First-principles data

| Compound | Symmetry | Functional | Volume [Å³ per atom] | experiment |
|---|---|---|---|---|
| SiC | P-6m2 | DFT-PBEsol | 9.0 | SiC (24-layer polytype, R3m): volume = 10.37 Å³/atom (diffraction) |
| rutile WO2 | - | DFT-PBEsol | 10.9 | WO2 (P21/c): volume = 11.09 Å³/atom (diffraction) |